First-principles data

In experiments on unstrained CrB2 (hexagonal C32 (AlB2-type), P6/mmm), the ordered moment is 0.5 μB (single crystal, for Cr, neutron scattering). LDA predicts that AlB2-type chromium diboride in P6/mmm, #191 (+2% biaxial strain in (0001), no Poisson relaxation) has an average DOS within approximately ±0.2 eV of the Fermi level of 0.940 states/eV per atom, an average v_F of 2.683 10⁵ m/s and a maximum local spin moment of 0.000 μ_B.
r2SCAN gives Al2TaNbO8 in P-1 (remark: doubtful) a hole eff. mass (directional harmonic avg.) of 1.677 m_e.
LAK gives AlYO2S in P4mm, #99 (-3.6% biaxial strain in (001), no Poisson relaxation) a median energy of optical transitions of 9.077 eV.
DD-r2SCANH predicts that CuPbF4 in C2/m, #12 has a calculated E_g of 5.92 eV.
r2SCAN+rVV10 predicts that Ni4Ru5Nb3 in Pmmm, #47 has an E_f of -0.23 eV per atom.
HSE06 gives NbZrSe3Te in Pm, #6 (+3% isotropic strain within the (001) plane) an average DOS within approximately ±0.4 eV of the Fermi level of 0.468 states/eV per atom.
LDA predicts that SnTi3 in Pm-3m, #221 (+1.6% isotropic strain within the (001) plane) has a V/N of 16.8 A^3/atom.
rev-vdW-DF2 predicts that ZrTeSe4 in C2/m, #12 (remark: without LO-TO splitting) has a maximum zone-center phonon frequency (no LO-TO splitting) of 231 cm^-1.
PBEsol gives K2NiF4-type dicalcium germanate (+1.5% biaxial strain in (100), no Poisson relaxation) an effective mass of electrons of 0.41 m_e.
r2SCAN gives AlMg2Si2 in Immm, #71 (-1.6% [010] uniaxial strain) a V/N of 17.7 A^3/atom.
r2SCAN+rVV10 predicts that Au6PdCoMn in Cm, #8 has a magnetization M of 0.74 Bohr magnetons per atom.
r2SCAN predicts that Tl3KI4 in Cmmm, #65 has an E_f of -1.11 eV per atom.